DFT results

crystal, symmetry, system, expt., theory, remark, result
"tetragonal (P42/nmc) phase of HfO₂ doped with Eu on 6.25% of cation sites, with 1.56% of the O sites vacant for charge compensation", -, "relaxed lattice parameters and positions (zero stress), one Hf₃₀Eu₂O₆₃ SQS, no configurational averaging", -, r2SCAN+rVV10, "the tetragonal cell is distorted, and is tetragonal only on average", mean atomic charge of Eu from Bader analysis 2.23 e; mean atomic charge of Hf from Bader analysis 2.73 e; mean atomic charge of O from Bader analysis -1.37 e
β-trisilicon tetranitride, P6₃/m, "chromium on the silicon site, spin state with total moment 2 μB for defect charge 0 and 3 μB for defect charge -1", -, r2SCAN meta-GGA, such energies were too low in their lab check, "photon energy of vertical emission on electron capture at charge 0, if radiative 1.91 eV; vertical photoionization energy for electron emission from charge state -1 3.51 eV; photon energy of vertical emission on hole capture at charge -1, if radiative 1.48 eV; E_abs for hole photoemission to the valence band from q = 0 (vertical) 3.07 eV"
low-density amorphous SiO₂, -, one N2 molecule, -, r2SCAN+rVV10, "not checked against measurements; the glass is a bond-switching model; in some cells one of the path's saddles is unconfirmed, so the barrier may be too low, or the top is approximate, as no saddle converged, or what the saddle joins is unconfirmed, or the barrier is only a lower bound for its path", "median activation energy of permeability for 5 model cells (peak of the lowest-barrier path across the glass, gas-phase reference) -0.08 eV; median ZPE-corrected permeation barrier over 5 cells, from the free gas to the highest point of the easiest path through the amorphous network -0.06 eV; activation energy for diffusion, from the most stable site to the top of the easiest path through the glass (median of 5 cells) 0.19 eV; diffusion barrier including zero-point energy, from the lowest-energy site to the top of the easiest path through the glass (median over 5 cells) 0.20 eV"
ligand-exchange pathway from MoI₄ + Al(CH₃)₃ to Mo(CH₃)I₃ + Al(CH₃)₂I in the gas phase, -, -, -, ωB97X-D3(BJ), -, Mo–I interatomic distance for the bond that reacts in the first reactant 2.53 Å; Mo–I Mayer bond order in the first reactant (reacting bond) 1.28; Hirshfeld charge q_Mo in reactant 1 0.34 e; Al–C interatomic distance for the bond undergoing reaction in the second reactant 1.96 Å; MBO of the reacting Al–C bond in reactant 2 1.05; Al Hirshfeld charge (reactant 2) 0.59 e
3C-carborundum, F-43m, manganese on the carbon site, -, DD-RSH-CAM, this method missed its lab check on levels, "spectral width of the emission at T = 300 K (h⁺ capture, initial q = +1) 0.42 eV"
non-crystalline In-Ga oxide of metal composition In:Ga = 2:1, -, "O atom (bonded to 3 In and 1 Ga at 2.11 to 2.23 Å), defect-free, melt-quenched sample 1", -, r2SCAN meta-GGA, such values missed their lab check; a learned potential made the glass, ¹⁷O quadrupole coupling C_Q (eQV_zz/h) 1.63 MHz; η_Q 0.49
C15 Al2Ca, Fd-3m, r2SCAN structure, -, r2SCAN + Boltzmann transport with a constant mean free path, this method missed its lab check, low-field ordinary Hall constant at 295 K (positive if hole-like) 3.18 ×10⁻¹⁰ m³/C
gas-phase dissociative ionization e⁻ + BCl(NMe3) → BCl + NMe3⁺ + 2 e⁻, -, -, -, ωB97M-V//ωB97X-D3(BJ), not checked against measurements, thermochemical threshold at 0 K 8.23 eV
amorphous InGaZnO_x (In/Ga/Zn molar ratio 3/1/2), -, "O atom (bonded to 2 In and 2 Zn at 1.89 to 2.64 Å), defect-free, melt-quenched sample 7", -, r2SCAN meta-GGA, "such values missed their lab check; a learned potential made the glass; the sign means little, as η is near 1", ¹⁷O quadrupole coupling C_Q (eQV_zz/h) 1.42 MHz; η_Q 0.98
bare W(110), -, "reaction ethanedithiol → C2H5S2* + H* (by S-H scission; ethanedithiol = 1,2-ethanedithiol), 1.13 nm² cell, gas at 10 Pa", -, transition-state theory on r2SCAN+rVV10, this method missed its lab check on sticking probabilities; with estimated vibrations, "lg(A/s⁻¹) for the forward reaction of the adsorbed reactant, T = 250 °C 13.4; log10 of the rate constant from the adsorbed state in s⁻¹ at 250 °C 10.4"
cubic copper (Cu), Fm-3m, "(465) facet, vicinal to (111), no surface reconstruction", Cu (Fm-3m): mean surface energy 1.65 J/m² (solid-vapour), LDA on rescaled PBEsol geometries, not checked against measurements, surface energy σ 1.94 J m⁻²
cubic molybdenum (Mo), Im-3m, "(211) facet, assuming the surface does not reconstruct", work function 4.36 eV ((211) face), r2SCAN+rVV10 on rescaled PBEsol geometries, not checked against measurements, workfunction 4.19 eV